Simulation summary

Q: What does DFT (LDA) give for Cu3LiSSe in P3m1?
A: The calculated energy gap is 0.30 eV.

Task: estimate the B1WC result for ordered Ga0.25In0.5Al0.25N in Cmmm (same cell size and shape as ScIn2AlN4).
Answer: calculated energy gap 1.43 eV

Task: estimate the HSEsol result for Sr3BAsO3 in P63/mmc (same cell size and shape as Ca3BAsO3).
Answer: calculated energy gap 2.96 eV

Q: What does r²SCAN+rVV10 give for PbSi4C3Ge2 in Cm?
A: The calculated energy gap is 0.00 eV.

Task: estimate the HISS result for ordered AlSCl0.5Br0.5 in Cm (biaxial ε_∥ = +2.4%, (010) plane).
Answer: calculated energy gap 5.03 eV

Task: estimate the HSE12s result for Sr2P in Pnnm.
Answer: calculated energy gap 0.00 eV

Q: What does TM give for TiSi2C3 in P3m1 (P = 5 GPa)?
A: The calculated energy gap is 1.21 eV.

Task: estimate the r²SCAN+SOC result for RbB3S5 in P1.
Answer: calculated energy gap 2.83 eV

Q: What does HISS give for SbCrO3 in R3c (remark: doubtful)?
A: The calculated energy gap is 4.85 eV.

Q: What does r²SCAN0 give for ZnMg2N2 in I4/mmm (biaxial ε_∥ = -1.2%, (100) plane)?
A: The calculated energy gap is 2.14 eV.

Experiment gives unstrained LiO (P63/mmc) an optical gap of 3.0 eV (powder, 295 K, UV/Vis diffuse reflectance).
Task: estimate the RS-DDH result for LiO in P42/mnm (-3% biaxial strain parallel to (001), zero out-of-plane strain).
Answer: calculated energy gap 7.67 eV

Q: What does DFT (r2SCAN) give for NaLiZrF6 in P312?
A: The calculated energy gap is 7.68 eV.

Experimentally, unstrained GaS (hexagonal, P63/mmc) has a band gap of 2.59 eV (indirect).
Q: What does evGW0@r²SCAN give for beta-GaS (shear strain of +2.4% between the [1-100] and [0001] directions)?
A: The calculated energy gap is 2.90 eV.

Q: What does hybrid DFT (HSE06) give for ordered Bi2S0.5Se2.5 in C2/m?
A: The calculated energy gap is 0.56 eV.

Q: What does DFT (PBEsol) give for Zr3Si4C7 in R3m?
A: The calculated energy gap is 0.69 eV.

Q: What does DFT (LDA) give for MgPb4S5 in R-3m?
A: The calculated energy gap is 0.23 eV.

Experimentally, ZrBaS3 (distorted perovskite, Pnma) has a band gap of 1.85 eV (ceramic, optical measurement).
Q: What does hybrid DFT (HSE06) give for ZrBaS3 in Cmmm?
A: The calculated energy gap is 1.38 eV.

Q: What does vdW-DF-cx give for NiIrWV in Pmmm?
A: The calculated energy gap is 0.00 eV.

Q: What does rVV10 give for AlPtLaSi2 in I4mm?
A: The calculated energy gap is 0.00 eV.

Q: What does evGW0@PBEsol give for In2GaAl3P6 in P31m?
A: The calculated energy gap is 2.26 eV.

Task: estimate the HSEsol result for Zr2S in P63/mmc.
Answer: calculated energy gap 0.00 eV

Task: estimate the hybrid DFT (HSE06) result for MgGeZn2S4 in Pmm2.
Answer: calculated energy gap 2.09 eV

Task: estimate the DFT (PBEsol) result for ordered In0.4Ga0.2Al0.4As in I-4m2.
Answer: calculated energy gap 0.48 eV

Task: estimate the AM05 result for V5Cr in P4/mmm.
Answer: calculated energy gap 0.00 eV

Task: estimate the DFT (PBEsol) result for InRhPtMg in F-43m.
Answer: calculated energy gap 0.00 eV

Q: What does hybrid DFT (HSE06) give for GaNbO4 in F-43m (on the lattice of AlNbO4)?
A: The calculated energy gap is 6.70 eV.

When unstrained ZnCu2GeSe4 (phase not stated) is measured, the band gap is 1.63 eV (direct).
Task: estimate the vdW-DF3-opt1 result for stannite ZnCu2GeSe4 (uniaxially strained by -3.6% along [100], zero transverse strain).
Answer: calculated energy gap 0.00 eV

Task: estimate the vdW-DF result for V2MoFe in Fm-3m.
Answer: calculated energy gap 0.00 eV

Task: estimate the hybrid DFT (HSE06) result for PdRb2S2 in Immm (+1% [100] uniaxial strain).
Answer: calculated energy gap 2.24 eV

Task: estimate the DFT (r2SCAN) result for Pb2SnS2Te in P-3m1.
Answer: calculated energy gap 0.44 eV

Task: estimate the HSE12s result for Sc2Ge in P4/nmm (same cell size and shape as Ti2Ge).
Answer: calculated energy gap 0.00 eV

Task: estimate the optB88-vdW result for CuCdSi in F-43m.
Answer: calculated energy gap 0.00 eV